At the PBEsol level, CdZnSSe [Pmm2] (at 1.5 GPa) (remark: without LO-TO splitting) shows an ω_max(Γ) of 282 1/cm.
According to PBE, Pb2Zn3S4Se [R3m, rhombohedral] has a calculated band gap of 0.5 eV.
At the PBEsol level, Sc3In2N5 [R-3m] (-2% uniaxial strain along [0001]) shows a unit-cell edge length a of 3.236 angstrom, a c-axis length of 38.40 angstrom, a calculated density of 6.219 g/cm^3, a ⟨dNN⟩ of 2.254 angstrom, a minimum first-shell distance around In of 2.296 angstrom and a d_max from In to its first coordination shell of 2.298 angstrom.
At the LDA level, W4S7Se [P3m1] shows a calculated direct band gap of 1.381 eV.
According to PBEsol, a 2D sheet of Mo2ReS5Se (remark: doubtful) has an E_vac − EF of 4.0 eV.
According to LDA, Fe3NiB2 [Fmm2, orthorhombic] (-3% strain along [001], no Poisson relaxation) has a DOS within ~0.2 eV of EF of 0.893 states/eV per atom, a spin polarisation near the Fermi level of -23.49 % and a largest on-site spin moment of 1.873 μB.
At the PBE+U level, delafossite ScCuO2 [R-3m, rhombohedral] shows a volume of 13 Å³/atom. In the lab, ScCuO2 (R-3m) shows a volume of 12.75 Å³/atom (diffraction).
At the PBE level, In2Al2BN5 [R3m] (at 3 GPa) shows a calculated direct band gap of 0.384 eV.
At the HSE06 level, zinc-blende SiGe [F-43m] shows a calculated direct band gap of 2.171 eV.
At the PBE level, ordered Sc0.8In0.2N [R-3m, rhombohedral] shows an effective mass of electrons of 0.38 m_0.
According to PET-OMat-S (machine-learned potential), Hf3Ag [Pm-3m] (remark: without LO-TO splitting) has an ω_max(Γ) of 145 1/cm.
At the GW (G0W0@LDA) level, ordered Si0.5Ge0.5O2 [Cmmm, orthorhombic] shows a calculated direct band gap of 5.042 eV.
According to PBE+U, LiCrVO5 [Pmn2_1, orthorhombic] has a unit-cell edge length a of 3.439 angstrom, a b of 4.847 angstrom and a c-axis length of 12.01 angstrom.
At the PBE level, SrI2 [Fm-3m, cubic] ((001) biaxial strain, ε∥ = +3%, ε⊥ = 0) shows a calculated direct band gap of 3.114 eV.
According to PBE+U, VIr2NbO8 [Pm, monoclinic] has a magnetic moment per atom of 0.1 μB/atom.
According to PBEsol, InGaPAs [P3m1, trigonal] (remark: doubtful: the gap is so narrow that the bands may be crossed or inverted) has a calculated direct band gap of 0.063 eV.
According to PET-OMat-S (machine-learned potential), ferroelectric LiNbO3 has an elastic constant C44 of 46.07 GPa, a VRH Poisson's ratio of 0.278, a polycrystalline longitudinal sound velocity of 6.342 km/s, a shear sound speed (polycrystalline) of 3.515 km/s and a Debye temperature (elastic) of 523.2 K. In the lab, it shows a C44 of 60 GPa (single crystal, constant field), a Poisson's ratio of 0.258 (trigonal, single crystal, 293 K, Hill average of single-crystal constants, adiabatic, resonance), a longitudinal speed of sound of 6570 m/s, a transverse speed of sound of 3.57 km/s and a Debye temperature of 571 K (single crystal, from elastic constants, niobium-rich crystal, from measured elastic constants).
At the LDA level, GaN [P6_3/mmc, hexagonal] (remark: doubtful: it includes the strain energy of another functional's geometry) shows a relative energy vs. the wurtzite polymorph of 596.4 meV per atom.
At the PBE level, CoNiSi2 [Pmc2_1, orthorhombic] ((010) in-plane biaxial strain of -1.5%) shows a d_max from Si to its first coordination shell of 2.580 angstrom and a perpendicular strain ε⊥ along the (010) normal of 1.345 %.
According to PBEsol, Fe3Co7 [Amm2, orthorhombic] has a d_max from Fe to its first coordination shell of 2.488 angstrom.
At the PBEsol level, TaNbC2 [P-3m1] shows a heat of formation of -0.3 eV per atom.
At the rev-vdW-DF2 level, PbHfCSn [P3m1] shows a volume of 23 Å³/atom.
According to PBEsol, CsKBr2 [P-3m1] (-0.75% biaxial strain in the (0001) plane) has a volume of 40 Å³/atom.
According to PBE, cubic SrZrO3 [Pm-3m] has an arithmetic mean of the Voigt and Reuss shear moduli of 89.80 GPa, a VRH-averaged elastic modulus E of 225.4 GPa, an elastic constant C11 of 313.2 GPa, an elastic constant C12 of 73.36 GPa and an elastic constant C44 of 73.89 GPa. Experiment gives SrZrO3 (perovskite, Pnma) a Young's modulus of 170 GPa.